Simulation summary

In experiments on unstrained Te (P3221), the volume is 33.77 Å³/atom (diffraction). We ran PBE+rVV10L on trigonal Te (No. 152) (ε_[112̄0] = -0.75%, uniaxial) and found that its volume is 33.3 Å³/atom.
When Al1 Cu2 Se2 (No. 139) is calculated with r2SCAN (remark: doubtful: it includes the strain energy of another functional's geometry), the formation energy is -0.02 eV/atom.
We ran LDA on Ge4 Si2 Ti2 W1 (No. 5) (ε_[010] = +2.4%, uniaxial) and found that its density of states within about 0.2 eV of the Fermi level is 0.317 states/eV per atom.
When beta-tridymite SiO2 (P63/mmc) (+1% biaxial strain in the (0001) plane) is calculated with non-SCC DFTB (tight binding), the energy relative to the unstrained cell is 2.973 meV/atom and the mean in-plane stress, positive in tension is 2.920 GPa.